DFT results

formula; space group; system; method; result; measured
TaSbO5; Pmma; -; PBEsol; "ρ 6.579 g/cm³; ⟨d_NN⟩ 1.939 Å; lattice parameter a 3.896 Å; unit-cell parameter b 3.841 Å; cell length c 12.91 Å; mean distance between the antimony site and the 6 closest atoms 1.985 Å"; -
ZrSi2N4; P21/m; -; PBEsol; "ρ 3.899 g/cm³; ⟨d_NN⟩ 1.783 Å; lattice parameter a 7.913 Å; unit-cell parameter b 3.052 Å; cell length c 7.929 Å; lattice parameter β (conventional cell) 115.2 deg"; -
Zr2W3N5; I4/mmm; -; PBEsol; "ρ 12.46 g/cm³; ⟨d_NN⟩ 2.159 Å; lattice parameter a 3.107 Å; cell length c 22.19 Å; mean distance between the tungsten site and the 6 closest atoms 2.195 Å"; -
Mo6GaAs; Pm-3; +2% biaxial strain in the (001) plane; PBE; "ρ 9.545 g/cm³; ⟨d_NN⟩ 2.563 Å; min. Mo–1NN distance 2.447 Å; distance from molybdenum to the furthest atom in its first coordination sphere 3.083 Å; relative change in the (001) interplanar spacing -1.301 %"; -
ZrSi5N8; Pm; -; PBE; "ρ 3.489 g/cm³; ⟨d_NN⟩ 1.762 Å; lattice parameter a 7.831 Å; unit-cell parameter b 3.005 Å; cell length c 7.881 Å; lattice parameter β (conventional cell) 118.1 deg"; -
calcite-type MgCO3; -; -; PBE; "ρ 2.912 g/cm³; ⟨d_NN⟩ 1.463 Å; lattice parameter a 4.685 Å; cell length c 15.18 Å; mean distance between the magnesium site and the 6 closest atoms 2.126 Å"; density = 3.009 g/cm³ (calcite type, 298 K, X-ray density), a = 4.633, c = 15.016 Å (magnesite, synthetic)
alpha-PbO2-type MgH2; -; started as Pca21; r2SCAN; "ρ 1.474 g/cm³; ⟨d_NN⟩ 1.908 Å; lattice parameter a 4.476 Å; unit-cell parameter b 5.403 Å; cell length c 4.904 Å; shortest Mg–X distance (X any atom) 1.908 Å"; "a = 4.521, b = 5.438, c = 4.934 Å (295 K, powder diffraction, on the paper's own axes); MgH2 (P42/mnm): density = 1.45 g/cm³"
Sn6C5Ge; R3; -; PBEsol; "ρ 6.654 g/cm³; ⟨d_NN⟩ 2.221 Å; lattice parameter a 6.360 Å; cell length c 18.06 Å; mean first-shell distance at the Sn site 2.212 Å"; -
GaAl3Sb2As2; R3m; -; PBEsol; "ρ 4.360 g/cm³; ⟨d_NN⟩ 2.514 Å; lattice parameter a 4.183 Å; cell length c 41.02 Å; mean distance between the antimony site and the 4 closest atoms 2.617 Å"; -
VGeO4; Cmmm; -; PBE; "ρ 5.227 g/cm³; ⟨d_NN⟩ 1.913 Å; lattice parameter a 6.413 Å; unit-cell parameter b 6.449 Å; cell length c 2.882 Å; mean distance between the vanadium site and the 6 closest atoms 1.937 Å"; -
Heusler Co2MnGa; -; -1.5% uniaxial strain along [110]; PBE; "ρ 8.675 g/cm³; ⟨d_NN⟩ 2.461 Å; min. Ga–1NN distance 2.461 Å; distance from gallium to the furthest atom in its first coordination sphere 2.480 Å; mean ε_trans 0.477 %"; -
SnPt2WS8; Cm; -; rVV10; "ρ 6.288 g/cm³; ⟨d_NN⟩ 2.449 Å; lattice parameter a 23.06 Å; unit-cell parameter b 3.581 Å; cell length c 6.311 Å; lattice parameter β (conventional cell) 105.9 deg"; -
Hg2Cd3S4Se; R3m; -; PBEsol; "ρ 6.093 g/cm³; ⟨d_NN⟩ 2.546 Å; lattice parameter a 4.178 Å; cell length c 51.15 Å; mean distance between the cadmium site and the 4 closest atoms 2.547 Å"; -
Au; Fm-3m; -; PBEsol; "ρ 19.25 g/cm³; ⟨d_NN⟩ 2.885 Å; lattice parameter a 4.081 Å; mean distance between the gold site and the 12 closest atoms 2.885 Å"; density = 19.29 g/cm³ (fcc, 293 K), a = 4.08 Å (fcc)
CrTaN2; P4/mmm; spins alternating (100) planes; PBE; "ρ 10.85 g/cm³; ⟨d_NN⟩ 2.136 Å"; -
LaPd2; P6/mmm; -; PBEsol; "ρ 8.925 g/cm³; ⟨d_NN⟩ 2.795 Å; lattice parameter a 4.492 Å; cell length c 3.746 Å; mean distance between the palladium site and the 3 closest atoms 2.593 Å"; -